Calculated properties

1. rhombohedral ordered In₀.₄Al₀.₆N (space group No. 160): DFT (PBEsol) volume 12.4 Å³ per atom
2. tetragonal ordered InP₀.₅As₀.₅ (space group No. 115): DFT (PBE) volume 28.0 Å³ per atom
3. trigonal Cd₃Sn₃SSe₅ (space group No. 156): revPBE hole mass (harmonic mean over directions) 0.903 m_e
4. cubic Ru₃Rh (space group No. 221): DFT (r2SCAN) formation energy 0.08 eV per atom
5. lanarkite-type Pb₂MoO₅, under uniaxial strain of +1% in the [010] direction: PET-OMat-S (machine-learned potential) volume 18.5 Å³ per atom; vs experiment: unstrained Pb2MoO5 (C2/m): volume = 16.98 Å³/atom (diffraction)
6. orthorhombic WRuIrCo (space group No. 47), under uniaxial strain of -0.75% in the [100] direction: DFT (PBEsol) lowest optical phonon at the zone centre (negative if imaginary) 99.21 cm⁻¹
7. orthorhombic LiO₃Cl (space group No. 62): MACE-MPA-0 (machine-learned potential) (remark: without LO-TO splitting) highest zone-center phonon 919 cm⁻¹
8. Pu2C3-type Y₂C₃, biaxially strained by +1.5% in the (001) plane: DFT (r2SCAN) density of states within about 0.4 eV of the Fermi level 0.334 states/eV per atom, energy relative to the unstrained cell 5.277 meV/atom, mean in-plane stress, positive in tension 3.991 GPa
9. MgSiPAs (space group R3m), +3% biaxial strain in the (0001) plane: LAK density of states within about 0.2 eV of the Fermi level 0.145 states/eV per atom, mean in-plane stress, positive in tension 3.450 GPa
10. rhombohedral BiScO₃ (space group No. 161), -1.5% (0001) biaxial strain, out-of-plane dimension fixed: GW (G0W0 from PBEsol) calculated smallest direct gap 4.058 eV
11. trigonal Rb₄PtPdC₄ (space group No. 164): DFT (PBEsol) density 4.457 g/cm³, mean distance to the nearest neighbour 2.155 Å, lattice constant a 5.339 Å, lattice constant c 10.43 Å, mean distance from the Rb site to its 9 nearest neighbours 3.367 Å
12. hexagonal-diamond Ge (space group P63/mmc), +2.4% uniaxial strain along [11-20]: AM05 (remark: without LO-TO splitting) highest zone-center phonon 282 cm⁻¹; vs experiment: unstrained Ge (4-layer polytype, P63/mmc): highest zone-centre phonon = 299 cm⁻¹ (powder, Raman)